First-principles data

alpha-NiMoO₄ / HSEsol / calculated widest gap near the Fermi level 4.090 eV / calculated gap between filled and empty levels 4.090 eV / largest spin moment on one atom 1.736 μB [observed: band gap 2.2 eV, ordered moment 1.45 μB (for Ni, 1.5 K, neutron powder diffraction)]
Zr₂AuZn in P4/mmm / PET-MAD-S 1.6 (machine-learned potential) / bulk modulus 107 GPa